When WV6O12 (space group R-3, no. 148) is calculated with GGA-PBEsol, the computed band gap is 0.00 eV.
We ran DSH on zinc-blende BeS (space group F-43m) (+1.5% biaxial strain in the (110) plane) and found that its computed band gap is 4.57 eV. Experimentally, unstrained BeS (F-43m) has a band gap of 5.5 eV.
When Hf2NaN3 (space group P-3m1, no. 164) is calculated with optB88-vdW, the computed band gap is 2.00 eV.
When CaZnO2 (space group R-3m) is calculated with HSE, the computed band gap is 3.79 eV.
When Ga2Ru (space group Fddd, no. 70) is calculated with MS2, the computed band gap is 0.22 eV. When Ga2Ru (Fddd) is measured, the band gap is 0.36 eV (polycrystal, 95% dense, Arrhenius fit of resistivity above 500 K).
We ran r²SCAN on Zn5MgO6 (space group P-3m1, no. 164) and found that its computed band gap is 1.96 eV.
We ran HSE on In2PbI6 (space group R3) and found that its computed band gap is 1.58 eV.
When SnPb4Se5 (space group C2/m, no. 12) is calculated with vdW-DF3-opt2 (remark: doubtful: the gap is so narrow that the bands may be crossed or inverted), the computed band gap is 0.14 eV.
We ran PBEsol+DMFT on MnBa2O3 (space group Immm, no. 71) (on the lattice of Sr2MnO3) and found that its computed band gap is 0.00 eV.
When ordered Mg0.5Hg0.5O (space group R-3m, no. 166) is calculated with HSEsol, the computed band gap is 3.07 eV.
We ran DSH on AgLaCs2I6 (space group P-3m1, no. 164) and found that its computed band gap is 4.72 eV.
When ordered Sn0.2Ge0.4Si0.4 (space group Cm, no. 8) is calculated with HSE, the computed band gap is 0.59 eV.